Simulation summary

crystal, symmetry, system, functional, result, lab value
Co4 Si1 Y1, Cmmm, -, r²SCAN, largest atomic magnetic moment 1.85 μ_B; saturation magnetisation μ_0M_s 0.00 T; absolute spin polarisation at the Fermi level 0.00 %; energy advantage of parallel spin alignment over the best alternative arrangement -6 meV per magnetic atom, "Co4 Si1 Y1 (hexagonal CaCu5-type, P6/mmm): ordered moment = 0.56 μB (for Co, 5 K, powder neutron diffraction), saturation moment per atom = 0.4483 μB (powder, 5 K, SQUID magnetisation)"
cubic perovskite SrCrO3, -, -, r²SCAN+U, E_f -2.6 eV per atom, -
Al3 Mg1 Na6 O12 Sc1 Sn1, C2, (132) surface, r²SCAN, γ_surf 0.8 J/m2, -
Cu3 K1 S2, Fd-3m, -, r²SCAN+rVV10, E_f -0.5 eV per atom, -